We ran PBE on L12 Pt3Zn(111) (Pm-3m) (6.7 Å film) and found that its theoretical electronic band gap is 0.00 eV. When Y3Sc3FeSbP (Pm) is calculated with r²SCAN, the mean atomic volume is 22.8 A^3/atom. When Al replacing Ge (Al_Ge) in α-germanium monotelluride (1 in 16) is calculated with PBEsol, the substitution energy E_sub is -0.09 eV. When a (100)-oriented slab of Pd2Au3 (about 8 Å thick ({211} on the underlying cubic axes), with Pt for the outermost Pd) is calculated with PBE (remark: doubtful), the DOS near EF (about ±0.2 eV) is 0.711 states/eV per atom. We ran revPBE+D3(BJ) on a neutral Zn vacancy (site 1 of 3) in CdZn3O4 (P3m1) (32-atom cell, from the pure elements) (remark: doubtful: it includes the strain energy of another functional's geometry) and found that its formation energy is 5.71 eV. When monoclinic TaVF (Cm) is calculated with PET-MAD-S 1.6 (machine-learned potential) (remark: doubtful: it relaxed to a cell whose proportions differ from the given one's by over 8%), the mean atomic volume is 13.5 A^3/atom. When a (001) film of Ni (about 9 Å thick) is calculated with PBEsol, the work function is 5.07 eV. We ran PET-MAD-S 1.6 (machine-learned potential) on rhombohedral GeBi2Te4 (R-3m) (remark: doubtful: it includes the strain energy of another functional's geometry) and found that its formation energy is -0.21 eV atom⁻¹. In experiments on it, the formation enthalpy is -149.8 kJ/mol (powder, 298 K, EMF of concentration cells). When Se replacing As (Se_As) in monoclinic K2GeAs2 (C2/c) (1 in 12) is calculated with PET-OMat-S (machine-learned potential), the substitution energy E_sub is -0.80 eV. We ran r2SCAN+D3(BJ) on monoclinic ordered In0.25Ga0.75N(010) (Cm) (4.9 Å film) and found that its EA is 4.41 eV. We ran LDA on a two-dimensional structure of monoclinic Hf2ZrSe6 (C2/m) (2 layers) and found that its theoretical min. direct gap is 0.386 eV. We ran rev-vdW-DF2 on a sheet of Fe2AsCl (P4mm) (2 layers) (remark: doubtful) and found that its work function is 4.94 eV. When orthorhombic NiAsP (Pca21) is calculated with PBEsol, the formation energy is -0.38 eV atom⁻¹. We ran r²SCAN on the (001) surface of rock-salt NbC (Fm-3m) (6.7 Å film) and found that its mean nearest-neighbor separation is 2.166 Å, its distance between the top and bottom atomic planes of the slab is 4.614 Å and its shortest interatomic contact is 2.085 Å. We ran PW91 on cubic aluminum nitride (Fm-3m) and found that its mean atomic volume is 8.5 A^3/atom. Measurements on AlN (P63mc) find a volume of 10.43 Å³/atom (diffraction). When tetragonal MnCoIn2 (P4/mmm) is calculated with PBE, the cell length a is 4.483 Å, the cell length c is 3.300 Å, the density ρ is 8.599 g/cm^3, the mean nearest-neighbor separation is 2.783 Å and the mean In–neighbor distance (8 nearest neighbors) is 2.783 Å.